Calculated properties

tetragonal MnFePtNi [P4mm] | MACE-MPA-0 (machine-learned potential) | mean atomic volume 13 Å^3/atom
BeZn2S2Se [Imm2] | PET-MAD-S 1.6 (machine-learned potential) (remark: without LO-TO splitting) | highest phonon wavenumber at q = 0 (without LO–TO splitting) 548 cm-1
CsBrF6 [R-3], -0.75% uniaxial strain along [0001] | PBE0@PBE | calculated direct gap E_g,dir 6.137 eV
cubic Ce [Fm-3m], started as fcc | LDA | mean atomic volume 23 Å^3/atom [experimental value: Ce (P63/mmc): volume = 34.38 Å³/atom (diffraction)]